Computed values

When trigonal ordered In0.75Ga0.25Se0.75S0.25 (P3m1) (uniaxial strain ∥ [11-20]: +0.8%) is calculated with PBE+D3(BJ), the volume is 27.3 Å^3/atom. When monoclinic zirconium(IV) chloride (P2/c) is calculated with vdW-DF-cx, the volume is 27.2 Å^3/atom. Experimentally, ZrCl4 (P2/c) has a volume of 27.82 Å³/atom (diffraction).